Simulation summary

compound, symmetry, system, expt., method, remark, volume [Å^3/atom]
Dy3Fe6Si2, "Im-3m, cubic", -, -, PBE, -, 16
S2YbZn, "R-3m, rhombohedral", -, -, PBE, -, 19
ordered BaHf0.5Zr0.5O3, "P4/mmm, tetragonal", -0.5% [110] uniaxial strain, -, SevenNet-0 (machine-learned potential), -, 15
As2GaTl, "P4/mmm, tetragonal", -, -, r2SCAN, -, 23
Sn2GeSi, P-4m2, at 4.5 GPa, -, GFN1-xTB (tight binding), -, 26
ordered In0.75Ga0.25Se, "I422, tetragonal", (110)-plane biaxial strain: +2.4%, -, PBE, -, 29
MoS4Zr, "Cmmm, orthorhombic", -, -, PET-OMat-S (machine-learned potential), -, 21
C3N5Nb6Zr2, "P3m1, trigonal", -, -, PBE, -, 12
Ge7Pb3Sn2, "P3m1, trigonal", -, -, MACE-MPA-0 (machine-learned potential), -, 30
Mg4NSbI2, I-4m2, -, -, LDA, -, 23
ordered InGa0.5Al0.5O3, "P-6m2, hexagonal", -, -, PBEsol+D3(BJ)-ATM, -, 11
ordered Sn0.5Si0.5O2, "P2_1, monoclinic", -, -, PET-OMat-S (machine-learned potential), -, 16
Co3Ni3Pt2, "Pm, monoclinic", -, -, SevenNet-0 (machine-learned potential), -, 12
ordered Cd0.5Zn0.5S, "P3m1, trigonal", -1.2% [0001] uniaxial strain, -, PET-OMat-S (machine-learned potential), -, 23
Co9Ta2Ti, "P4/mmm, tetragonal", P = 7.5 GPa, -, PET-OMat-S (machine-learned potential), -, 11
BAs (boron arsenide), "Fmm2, orthorhombic", -, BAs (F-43m): volume = 13.63 Å³/atom (diffraction), LDA, -, 18
Ni (nickel), "Fd-3m, cubic", P = 4.5 GPa, Ni (Fm-3m) at ambient pressure: volume = 10.94 Å³/atom (diffraction), SevenNet-0 (machine-learned potential), -, 10
CdZn2O3, Imm2, -, -, PET-MAD-S 1.6 (machine-learned potential), -, 13
Pb2SnTiO6, P4mm, -2% biaxial strain in the (001) plane, -, MACE-MPA-0 (machine-learned potential), doubtful: it relaxed to a cell whose proportions differ from the given one's by over 8%, 15
Cu2CdSnO4, C2/m, -, -, SevenNet-0+D3(BJ) (machine-learned potential), -, 14
AgBi2Sb2, "P-3m1, trigonal", P = 2 GPa, -, PET-OMAD-S (machine-learned potential), -, 25
Hg2MgS2Se, "I-4m2, tetragonal", -, -, PET-OMAD-S (machine-learned potential), -, 25
Al3Ga2InP6, "Cm, monoclinic", -1.6% [001] uniaxial strain, -, GFN1-xTB (tight binding), -, 22
ordered Zr0.75Hf0.25O2, "Pmmm, orthorhombic", -, -, r2SCAN, -, 11
NaBiTi2O6 (sodium bismuth titanate), "P4mm, tetragonal", -, -, MACE-MPA-0 (machine-learned potential), -, 14
TaAs, P63/mmc, -, -, r2SCAN, -, 17
cubic double perovskite barium iron molybdate, -, -, volume = 13.13 Å³/atom (diffraction), MACE-MPA-0 (machine-learned potential), -, 14
alpha-quartz GeO2, P3121, -, volume = 13.53 Å³/atom (diffraction), LDA, -, 13
SnGe, P63mc, -, -, r2SCAN, -, 29
CrGaMn2N, "P4/mmm, tetragonal", -, -, PET-OMat-S (machine-learned potential), -, 11
GeO6ReSr2, "P-3m1, trigonal", -, -, PBEsol, not the ground state, 14
BaIn6Zr, "P4/mmm, tetragonal", +1% [001] uniaxial strain, -, PET-MAD-S 1.6 (machine-learned potential), -, 26